{"compound": "Cd3S2Te", "space_group": "I-4m2", "method": "WC", "C33 [GPa]": 62.38, "C44 [GPa]": 17.61, "Poisson's ratio from the Hill-averaged bulk and shear moduli": 0.380, "isotropic aggregate VP [km/s]": 3.745, "S-wave velocity of the polycrystalline material [km/s]": 1.648, "Debye temperature derived from elastic moduli [K]": 182.7}
{"compound": "ordered Ge0.2Si0.8C", "space_group": "R3m", "method": "GFN1-xTB (tight binding)", "C33 [GPa]": 422.6, "C44 [GPa]": 116.0}
{"compound": "GaAlSb2", "space_group": "P3m1", "method": "DFT (PBEsol)", "C33 [GPa]": 112.2, "C44 [GPa]": 22.86}
{"compound": "BiTh2O2I", "space_group": "P4mm", "method": "DFT (r2SCAN)", "remark": "doubtful: it relaxed to a cell whose proportions differ from the given one's by over 8%", "C33 [GPa]": 14.50, "C44 [GPa]": 16.26, "Poisson's ratio from the Hill-averaged bulk and shear moduli": 0.139, "isotropic aggregate VP [km/s]": 2.588, "S-wave velocity of the polycrystalline material [km/s]": 1.676, "Debye temperature derived from elastic moduli [K]": 185.7}
{"compound": "rutile HfO2", "method": "DFT (LDA)", "C33 [GPa]": 508.9, "C44 [GPa]": 108.4, "Poisson's ratio from the Hill-averaged bulk and shear moduli": 0.307, "expt.": "HfO2 (phase not stated): Poisson's ratio 0.25 (bulk value)"}
{"compound": "ordered AlAs0.5P0.5", "space_group": "P3m1", "method": "DFT (LDA)", "C33 [GPa]": 167.0, "C44 [GPa]": 35.91, "Poisson's ratio from the Hill-averaged bulk and shear moduli": 0.269, "Vickers hardness HV from an empirical formula [GPa]": 6.695, "isotropic aggregate VP [km/s]": 6.684, "S-wave velocity of the polycrystalline material [km/s]": 3.758}
{"compound": "hcp Pb", "space_group": "P63/mmc", "method": "DFT (PBEsol)", "C33 [GPa]": 60.08, "C44 [GPa]": 7.95, "Poisson's ratio from the Hill-averaged bulk and shear moduli": 0.390, "isotropic aggregate VP [km/s]": 2.304, "S-wave velocity of the polycrystalline material [km/s]": 0.978, "Debye temperature derived from elastic moduli [K]": 106.0, "expt.": "Pb (Fm-3m): Poisson's ratio 0.43 (298 K), longitudinal speed of sound 1960 m/s (298 K, rolled), transverse speed of sound 690 m/s (298 K, rolled); Pb (phase not stated): Debye temperature 88 K (14 to 573 K, calorimetric, fit over the temperature range)"}
{"compound": "Hf2P2S", "space_group": "P-3m1", "method": "DFT (PBEsol)", "C33 [GPa]": 174.5, "C44 [GPa]": 49.82, "Poisson's ratio from the Hill-averaged bulk and shear moduli": 0.285, "isotropic aggregate VP [km/s]": 3.832, "S-wave velocity of the polycrystalline material [km/s]": 2.099, "Debye temperature derived from elastic moduli [K]": 263.9}
{"compound": "PtTe2", "space_group": "P-3m1", "method": "optB88-vdW", "C33 [GPa]": 38.61, "C44 [GPa]": 21.60}
{"compound": "GaAlAs2", "space_group": "P3m1", "method": "DFT (PBE)", "C33 [GPa]": 140.1, "C44 [GPa]": 31.92, "Poisson's ratio from the Hill-averaged bulk and shear moduli": 0.246, "Vickers hardness HV from an empirical formula [GPa]": 5.919, "isotropic aggregate VP [km/s]": 5.184, "S-wave velocity of the polycrystalline material [km/s]": 3.010}
{"compound": "Mg2PI", "space_group": "P3m1", "method": "DFT (PBEsol)", "C33 [GPa]": 27.80, "C44 [GPa]": 4.36, "Poisson's ratio from the Hill-averaged bulk and shear moduli": 0.335, "isotropic aggregate VP [km/s]": 3.586, "S-wave velocity of the polycrystalline material [km/s]": 1.786, "Debye temperature derived from elastic moduli [K]": 192.7}
{"compound": "Mg3ZnO4", "space_group": "R-3m", "method": "r2SCAN+rVV10", "C33 [GPa]": 361.5, "C44 [GPa]": 97.70}
{"compound": "α-MgCl2", "space_group": "R-3m", "method": "PBE+D3(BJ)", "C33 [GPa]": 23.79, "C44 [GPa]": 5.19, "Poisson's ratio from the Hill-averaged bulk and shear moduli": 0.261}
{"compound": "AlCuTe2", "space_group": "I-42d", "method": "DFT (PBEsol)", "C33 [GPa]": 79.69, "C44 [GPa]": 34.47, "Poisson's ratio from the Hill-averaged bulk and shear moduli": 0.307, "isotropic aggregate VP [km/s]": 4.149, "S-wave velocity of the polycrystalline material [km/s]": 2.189, "Debye temperature derived from elastic moduli [K]": 243.4, "expt.": "Debye temperature 303 K (chalcopyrite)"}
{"compound": "Hf3Sr4O10", "space_group": "I4/mmm", "method": "DFT (PBE)", "C33 [GPa]": 265.3, "C44 [GPa]": 68.16, "Poisson's ratio from the Hill-averaged bulk and shear moduli": 0.253, "isotropic aggregate VP [km/s]": 6.017, "S-wave velocity of the polycrystalline material [km/s]": 3.460, "Debye temperature derived from elastic moduli [K]": 465.8}
{"compound": "ordered CdI1.5Cl0.5", "space_group": "R-3m", "method": "vdW-DF-cx", "C33 [GPa]": 21.08, "C44 [GPa]": 5.86, "Poisson's ratio from the Hill-averaged bulk and shear moduli": 0.278}
{"compound": "Ba2ZrPbO6", "space_group": "P4/mmm", "method": "WC", "C33 [GPa]": 278.3, "C44 [GPa]": 72.72, "Poisson's ratio from the Hill-averaged bulk and shear moduli": 0.249, "isotropic aggregate VP [km/s]": 5.857, "S-wave velocity of the polycrystalline material [km/s]": 3.386, "Debye temperature derived from elastic moduli [K]": 450.4}
{"compound": "MgGeN2", "space_group": "P3m1", "system": "on the lattice of MgSiN2", "method": "DFT (PBE)", "C33 [GPa]": 373.6, "C44 [GPa]": 46.17, "Poisson's ratio from the Hill-averaged bulk and shear moduli": 0.339, "isotropic aggregate VP [km/s]": 7.990, "S-wave velocity of the polycrystalline material [km/s]": 3.946, "Debye temperature derived from elastic moduli [K]": 591.5}
{"compound": "Sr2TiPbO6", "space_group": "P4/mmm", "method": "DFT (PBEsol)", "C33 [GPa]": 274.2, "C44 [GPa]": 70.83}
{"compound": "CdZnSeTe", "space_group": "P3m1", "method": "DFT (LDA)", "C33 [GPa]": 102.0, "C44 [GPa]": 16.43, "Poisson's ratio from the Hill-averaged bulk and shear moduli": 0.336, "isotropic aggregate VP [km/s]": 3.770, "S-wave velocity of the polycrystalline material [km/s]": 1.873, "Debye temperature derived from elastic moduli [K]": 207.6}
{"compound": "hexagonal VSi2", "method": "DFT (r2SCAN)", "C33 [GPa]": 477.7, "C44 [GPa]": 146.3, "Poisson's ratio from the Hill-averaged bulk and shear moduli": 0.165, "isotropic aggregate VP [km/s]": 9.249, "S-wave velocity of the polycrystalline material [km/s]": 5.857, "Debye temperature derived from elastic moduli [K]": 826.7, "expt.": "C33 422.3 GPa (experimental value quoted from Chu et al. 1996), C44 135.7 GPa (experimental value quoted from Chu et al. 1996), Poisson's ratio 0.167, longitudinal speed of sound 8.76 km/s (by ultrasonic measurement), transverse speed of sound 5.54 km/s (by ultrasonic measurement), Debye temperature 560 K (calorimetric)"}
{"compound": "matlockite-type LaOI", "method": "DFT (r2SCAN)", "C33 [GPa]": 13.94, "C44 [GPa]": 7.64, "Poisson's ratio from the Hill-averaged bulk and shear moduli": 0.200}
{"compound": "SnTlKF6", "space_group": "P3m1", "method": "DFT (PBE)", "C33 [GPa]": 31.07, "C44 [GPa]": 3.10, "Poisson's ratio from the Hill-averaged bulk and shear moduli": 0.373, "isotropic aggregate VP [km/s]": 2.479, "S-wave velocity of the polycrystalline material [km/s]": 1.115, "Debye temperature derived from elastic moduli [K]": 143.8}
{"compound": "delafossite AgAlO2", "space_group": "R-3m", "method": "DFT (LDA)", "C33 [GPa]": 550.2, "C44 [GPa]": 21.36, "Poisson's ratio from the Hill-averaged bulk and shear moduli": 0.337}
{"compound": "ordered Mg0.8Zn0.2S", "space_group": "I4/m", "method": "DFT (PBE)", "C33 [GPa]": 138.1, "C44 [GPa]": 53.42, "Poisson's ratio from the Hill-averaged bulk and shear moduli": 0.233, "isotropic aggregate VP [km/s]": 6.851, "S-wave velocity of the polycrystalline material [km/s]": 4.043, "Debye temperature derived from elastic moduli [K]": 512.8}
{"compound": "Mg2AsH", "space_group": "P4/mmm", "method": "DFT (PBEsol)", "C33 [GPa]": 156.2, "C44 [GPa]": 26.15, "Poisson's ratio from the Hill-averaged bulk and shear moduli": 0.229, "isotropic aggregate VP [km/s]": 6.004, "S-wave velocity of the polycrystalline material [km/s]": 3.558, "Debye temperature derived from elastic moduli [K]": 464.7}
{"compound": "Sr2NbSnO6", "space_group": "P4/mmm", "method": "PW91", "C33 [GPa]": 240.5, "C44 [GPa]": 56.51, "Poisson's ratio from the Hill-averaged bulk and shear moduli": 0.234, "isotropic aggregate VP [km/s]": 6.110, "S-wave velocity of the polycrystalline material [km/s]": 3.601, "Debye temperature derived from elastic moduli [K]": 491.1}
{"compound": "PbBaGe2O6", "space_group": "P4/mmm", "method": "DFT (PBEsol)", "C33 [GPa]": 280.1, "C44 [GPa]": 145.8, "Poisson's ratio from the Hill-averaged bulk and shear moduli": 0.224, "isotropic aggregate VP [km/s]": 6.211, "S-wave velocity of the polycrystalline material [km/s]": 3.705, "Debye temperature derived from elastic moduli [K]": 538.8}
{"compound": "AlYN2", "space_group": "P3m1", "method": "DFT (PBEsol)", "C33 [GPa]": 206.2, "C44 [GPa]": 35.07, "Poisson's ratio from the Hill-averaged bulk and shear moduli": 0.360, "isotropic aggregate VP [km/s]": 6.780, "S-wave velocity of the polycrystalline material [km/s]": 3.168, "Debye temperature derived from elastic moduli [K]": 439.7}
{"compound": "TaAlBa2O6", "space_group": "P4/mmm", "method": "DFT (PBEsol)", "C33 [GPa]": 245.8, "C44 [GPa]": 124.3, "Poisson's ratio from the Hill-averaged bulk and shear moduli": 0.228, "isotropic aggregate VP [km/s]": 6.548, "S-wave velocity of the polycrystalline material [km/s]": 3.887, "Debye temperature derived from elastic moduli [K]": 549.4}
{"compound": "Zr3CN", "space_group": "R-3", "method": "DFT (PBEsol)", "C33 [GPa]": 348.6, "C44 [GPa]": 105.7, "Poisson's ratio from the Hill-averaged bulk and shear moduli": 0.286, "isotropic aggregate VP [km/s]": 6.943, "S-wave velocity of the polycrystalline material [km/s]": 3.798, "Debye temperature derived from elastic moduli [K]": 516.2}
{"compound": "TaZrBa2O6", "space_group": "P4/mmm", "method": "DFT (PBEsol)", "C33 [GPa]": 351.0, "C44 [GPa]": 81.59, "Poisson's ratio from the Hill-averaged bulk and shear moduli": 0.263, "isotropic aggregate VP [km/s]": 6.407, "S-wave velocity of the polycrystalline material [km/s]": 3.635, "Debye temperature derived from elastic moduli [K]": 498.1}